First-principles data

| Formula | Symmetry | System | Theory | Result | experiment |
|---|---|---|---|---|---|
| WMo3S4Se4 | Imm2 | Cr substituting for Mo (next to 3 S and 3 Se), 1 in 6 | r2SCAN+rVV10 | a 3.226 angstrom; b lattice parameter 25.73 angstrom; c 5.578 angstrom; average of the 6 shortest interatomic distances from the doping site 2.388 angstrom; change in average atomic volume -0.969 % | - |
| hexagonal gallium(III) sulfide | - | Sb_S (site 1 of 3), 1 in 18 | r2SCAN | a 6.496 angstrom; c 18.38 angstrom; average of the 3 shortest interatomic distances from the doping site 2.600 angstrom; change in average atomic volume 1.608 % | - |
| beta-silicon nitride | No. 176 | Nb_Si, 8.33% Nb | r2SCAN | a 7.646 angstrom; c 2.960 angstrom; average of the 4 shortest interatomic distances from the doping site 1.966 angstrom; change in average atomic volume 3.891 % | - |
| Bi6TeO12 | R-3 | - | HSE06 | a 10.58 angstrom; c 9.315 angstrom | - |
| tetragonal Ag2HgGeTe4 | No. 82 | - | r2SCAN | a 6.424 angstrom; c 12.54 angstrom | - |
| trigonal VSn4S3Se7 | No. 156 | In_Sn (site 2 of 4), 1 in 12 | rVV10 | a 3.810 angstrom; c 29.64 angstrom; average of the 6 shortest interatomic distances from the doping site 2.780 angstrom; change in average atomic volume -0.134 % | - |
| Sb2Te5 | C2/m | - | rVV10 | a 15.16 angstrom; b lattice parameter 4.260 angstrom; c 9.079 angstrom; mass density 5.657 g/cc; mean NN distance 2.979 angstrom; conventional unit-cell parameter β 118.0 degrees | - |
| monoclinic WMo4Se10 | No. 8 | - | r2SCAN+D3(BJ) | a 13.14 angstrom; b lattice parameter 3.304 angstrom; c 14.85 angstrom; mass density 7.336 g/cc; mean NN distance 2.524 angstrom; conventional unit-cell parameter β 107.6 degrees | - |
| orthorhombic MgPd6Zn5 | No. 65 | - | r2SCAN | a 4.115 angstrom; b lattice parameter 12.38 angstrom; c 6.668 angstrom; mass density 9.672 g/cc; mean NN distance 2.633 angstrom; min. internuclear distance 2.622 angstrom | - |
| monoclinic GeCu2O4 | No. 15 | Ti_Ge, 1 in 4 | HSE06 | a 7.878 angstrom; b lattice parameter 7.882 angstrom; c 10.02 angstrom; average of the 4 shortest interatomic distances from the doping site 1.821 angstrom; change in average atomic volume 1.384 % | - |
| rhombohedral K2BaMo2O8 | No. 166 | Nb_Mo, 1 in 4 | r2SCAN | a 6.016 angstrom; c 21.48 angstrom; average of the 4 shortest interatomic distances from the doping site 1.848 angstrom; change in average atomic volume 0.803 % | - |
| orthorhombic InGaAlSb3 | No. 38 | Si_Al, 1 in 4 | r2SCAN | a 17.03 angstrom; b lattice parameter 5.826 angstrom; c 6.091 angstrom; average of the 8 shortest interatomic distances from the doping site 3.118 angstrom; change in average atomic volume -0.046 % | - |
| trigonal Mg3ZnSi2O8 | No. 164 | In_Si, 1 in 6 | r2SCAN | a 5.934 angstrom; c 4.885 angstrom; average of the 4 shortest interatomic distances from the doping site 2.040 angstrom; change in average atomic volume 2.360 % | - |
| monoclinic Zr6N | No. 12 | P_N, 1 in 4 | r2SCAN | a 5.701 angstrom; b lattice parameter 9.901 angstrom; c 5.292 angstrom; average of the 6 shortest interatomic distances from the doping site 2.481 angstrom; change in average atomic volume 3.036 % | - |
| orthorhombic Mn3FePt2Ni6 | No. 25 | Ag_Mn (next to 1 Fe, 8 Ni and 3 Pt), 1 in 6 | PBEsol | a 3.549 angstrom; b lattice parameter 5.181 angstrom; c 7.826 angstrom; average of the 12 shortest interatomic distances from the doping site 2.625 angstrom; change in average atomic volume 1.454 % | - |
| orthorhombic Cu2HgSnTe4 | No. 42 | - | PBEsol | a 8.761 angstrom; b lattice parameter 8.786 angstrom; c 12.25 angstrom; mass density 6.738 g/cc; mean NN distance 2.616 angstrom; average distance from Cu to its 4 nearest neighbors 2.552 angstrom | Cu2HgSnTe4 (tetragonal, I-42m): density 6.66 g/cm³ (directly measured, not X-ray) |
| hexagonal MnAl5 | No. 189 | - | r2SCAN | a 4.661 angstrom; c 4.479 angstrom; mass density 3.741 g/cc; mean NN distance 2.620 angstrom; min. internuclear distance 2.552 angstrom | - |
| monoclinic Cd8Se7Te | No. 6 | As_Se (site 4 of 5), 1 in 14 | r2SCAN | a 7.187 angstrom; b lattice parameter 8.625 angstrom; c 7.624 angstrom; average of the 4 shortest interatomic distances from the doping site 2.597 angstrom; change in average atomic volume -0.218 % | - |
| IrRh5Al6 | C2/m | Ge substituting for Al (next to 2 Ir and 6 Rh), 1 in 18 | r2SCAN | a 4.222 angstrom; b lattice parameter 12.66 angstrom; c 5.964 angstrom; average of the 8 shortest interatomic distances from the doping site 2.568 angstrom; change in average atomic volume 0.321 % | - |
| Cu3Sn | P63/mmc | Ir substituting for Sn, 1 in 6 | r2SCAN | a 5.433 angstrom; c 4.306 angstrom; average of the 12 shortest interatomic distances from the doping site 2.640 angstrom; change in average atomic volume -2.141 % | - |
| TaNbGe | Pnma | Si substituting for Ge, 1 in 8 | r2SCAN | a 6.795 angstrom; b lattice parameter 3.538 angstrom; c 8.459 angstrom; average of the 9 shortest interatomic distances from the doping site 2.682 angstrom; change in average atomic volume -0.448 % | - |
| tetragonal BeZnGe2As4 | No. 121 | - | r2SCAN | a 5.536 angstrom; c 10.99 angstrom; mass density 5.121 g/cc; mean NN distance 2.321 angstrom; min. internuclear distance 2.248 angstrom | - |
| tetragonal BaMgAsH | No. 129 | - | r2SCAN | a 4.410 angstrom; c 9.524 angstrom | - |
| tetra-auricupride (AuCu) | - | - | r2SCAN | a 2.852 angstrom; c 3.570 angstrom | a = 2.8, c = 3.67 Å (X-ray diffraction) |